Computed values

Crystal; Symmetry; System; experiment; Theory; Remark; Result
TiSn3S3Se5; Pm; two-dimensional (2D) nanosheet, 2-layer; -; HSE06+D3; -; calculated minimum direct band gap 0.947 eV
HfSeHBr; R3m; two-dimensional (2D) nanosheet, 1-layer slab; -; rev-vdW-DF2; -; calculated minimum direct band gap 2.317 eV
SrCaGe(110) slab; F-43m; 13.0-Å-thick slab; -; PBEsol+D3(BJ); doubtful: the gap is so narrow that the bands may be crossed or inverted; calculated minimum direct band gap 0.243 eV
ordered Cd0.5Zn0.5Se0.75Te0.25(11-20) slab; R3m; 6.3-Å-thick slab; -; r2SCAN; -; calculated minimum direct band gap 1.937 eV
CuPt-ordered GaP0.5As0.5; R3m; -; GaP0.5As0.5 (alloy, F-43m): smallest direct gap = 2.04 eV (polycrystal, 1e+17 carriers per cm³, 300 K, electroreflectance); GLLB-SC; -; calculated minimum direct band gap 1.784 eV
AlB2As3(100) slab; I-4m2; 3.5-Å-thick slab; -; PBEsol; -; calculated minimum direct band gap 0.978 eV
HfSnPtSe6; R3; two-dimensional (2D) nanosheet, 1-layer slab; -; optB88-vdW; -; calculated minimum direct band gap 1.317 eV
HfW2O8; P-3m1; two-dimensional (2D) nanosheet, 3-layer; -; rev-vdW-DF2; -; calculated minimum direct band gap 3.805 eV
LaBrI2; P21/m; (001) surface, 7.5 Å film; -; HSEsol+SOC; -; calculated minimum direct band gap 3.603 eV
ordered Sn0.2Ge0.8Se0.4Te0.6(11-20) slab; R3m; 4.1-Å-thick slab; -; HSE06; -; calculated minimum direct band gap 1.351 eV
MgCdSSe; Cm; (010) surface, 4.2 Å film; -; LDA; -; calculated minimum direct band gap 2.663 eV
K2NaScF6(100) slab; I4/m; 8.9-Å-thick slab; -; HSE06; -; calculated minimum direct band gap 6.779 eV
RbHS(100) slab; Cmcm; 12.2-Å-thick slab; -; r2SCAN; -; calculated minimum direct band gap 3.502 eV
CdSbSe2I(110) slab; C2/m; 7.9-Å-thick slab; -; rev-vdW-DF2; -; calculated minimum direct band gap 1.828 eV
CaAuSb(11-20) slab; P63mc; 4.6-Å-thick slab; -; HSE06; -; calculated minimum direct band gap 0.700 eV
ordered Cd0.8Zn0.2S0.2Se0.8(11-20) slab; R3m; 6.3-Å-thick slab; -; HSE06; -; calculated minimum direct band gap 2.460 eV
Hf2ZrS4Se2; C2; two-dimensional (2D) nanosheet, 2-layer; -; HSE06+D3; -; "calculated minimum direct band gap 2.240 eV; hole effective mass (harmonic mean over directions) 0.248 m_0"
ordered Sn0.75Ge0.25O2(001) slab; Immm; 10.0-Å-thick slab; -; HSE06; -; calculated minimum direct band gap 2.494 eV
ordered Ge0.5Si2.5C(11-20) slab; P3m1; 8.4-Å-thick slab; -; HSEsol; -; calculated minimum direct band gap 0.685 eV
ordered ZnS0.2Se0.6Te0.2; R3m; -; -; HSE12; -; calculated minimum direct band gap 1.601 eV
ReO3-type CaZrF6(001) slab; -; 12.8-Å-thick slab; -; HISS; -; calculated minimum direct band gap 10.03 eV
TlF; Pbcm; -; -; r²SCAN+rVV10; -; calculated minimum direct band gap 3.296 eV
Sb6S2Se2Te5; C2/m; -; -; HISS; -; calculated minimum direct band gap 0.787 eV
Y2CS; P63/mmc; (11-20) surface, 9.2 Å film; -; HSE06; -; calculated minimum direct band gap 0.773 eV
CsK2AsO4; I-42m; (100) surface, 15.9 Å film; -; HSE03; -; calculated minimum direct band gap 4.194 eV
ordered Hf0.8Zr0.2Se1.6Te0.4; Cm; -; -; HSE06+D3(BJ); -; calculated minimum direct band gap 0.513 eV
ordered PbSe0.5Te0.5(010) slab; Pmn21; 12.6-Å-thick slab; bulk PbSe0.5Te0.5 (alloy, Fm-3m): band gap = 0.3 eV (300 K, optical gap); HSEsol; doubtful: the cells may differ in a second way, such as a distortion that only some of them made, so their differences needn't come from the stated change; calculated minimum direct band gap 1.115 eV
wurtzite-stannite Ag2ZnGeS4; -; -; Ag2ZnGeS4 (tetragonal, I-42m): band gap = 2.5 eV; HSE03; -; "calculated minimum direct band gap 1.696 eV; hole effective mass (harmonic mean over directions) 0.598 m_0"
KLiCrO4; I-4; -; -; r²SCAN+rVV10; -; calculated minimum direct band gap 3.430 eV
Cs2Se; -; (010) film, about 10 Å thick; -; MS-B86bl; -; calculated minimum direct band gap 1.668 eV
KZrSe2F(010) slab; P21/m; 3.8-Å-thick slab; -; HISS; -; calculated minimum direct band gap 3.236 eV
KP(100) slab; P212121; 6.0-Å-thick slab; -; HSE06; -; calculated minimum direct band gap 1.568 eV